First-principles data

- AlB2 (aluminium diboride) (space group P6/mmm, hexagonal): revPBE (remark: doubtful) average DOS within approximately ±0.4 eV of the Fermi level 0.107 states/eV per atom
- NaMnH4 (space group Cmmm, orthorhombic): PET-OMat-S (machine-learned potential) cell volume per atom 10.7 Å³/atom
- ZrTi2N3 (space group Immm): PET-OMat-S (machine-learned potential) B_0 247 GPa
- Cd2TeS (space group P-4m2, tetragonal): Stillinger-Weber (force field) energy relative to the composition-weighted average of CdS and CdTe in their F-43m forms 37.15 meV/atom
- HfSi (hafnium monosilicide) (space group P6_3/mmc, hexagonal): PET-OMat-S (machine-learned potential) cell volume per atom 20.1 Å³/atom; vs experimental value: HfSi (Pnma): volume = 16.97 Å³/atom (diffraction)
- Ti2SiGeO8 (space group Immm, orthorhombic): WC effective mass of electrons 0.61 m₀
- Ti3Sn2Sb2 (space group C2/m, monoclinic), (001) surface plane, film thickness 5.4 Å: SevenNet-l3i5 (machine-learned potential) γ_surf 0.53 J m⁻²
- Fe2CoPd (space group P4/mmm, tetragonal), (110) surface plane, film thickness 7.8 Å: DFT-PBE total magnetic moment per atom 1.97 μ_B/atom
- SbAs (antimony arsenide) (space group R3m, rhombohedral): DFT (r2SCAN) lattice parameter a 4.068 Å, unit cell dimension c 11.09 Å; vs experimental value: a = 4.066, c = 10.889 Å (single crystal, 295 K, single-crystal X-ray diffraction)
- Li2Mg (space group Cmcm, orthorhombic), (100) surface plane, film thickness 7.3 Å: DFT-PBEsol average DOS within approximately ±0.2 eV of the Fermi level 0.666 states/eV per atom
- Mn2OS (space group R-3m, rhombohedral), neutral Va_Mn center, 28-site supercell, all Δμ = 0 relative to the elemental phases: DFT-PBEsol (remark: not the ground state) energy of formation -0.90 eV
- AlTaCSi (space group R3m, rhombohedral), Ga_Si center, on 1 of 7 sublattice sites: DFT-PBE substitution energy -0.06 eV
- epsilon-Cu3Sn (space group Pmmn, orthorhombic), (100) surface plane, film thickness 6.4 Å: DFT (LDA) (remark: doubtful: it includes the strain energy of another functional's geometry) γ_surf 1.26 J m⁻²
- zinc-blende ZnS (space group F-43m, cubic): DFT (r2SCAN) calculated minimum direct band gap 2.703 eV; vs experimental value: band gap = 3.6 eV (β, 0 K)
- Nb2C (space group P-3m1), (11-20) surface, 6.3 Å film: DFT-PBEsol (remark: doubtful: it includes the strain energy of another functional's geometry) γ_surf 3.39 J m⁻²
- GaAlInN3 (space group P3m1, trigonal), neutral N_i center, 24-site supercell, all Δμ = 0 relative to the elemental phases: AM05 (remark: doubtful: it includes the strain energy of another functional's geometry) energy of formation 3.12 eV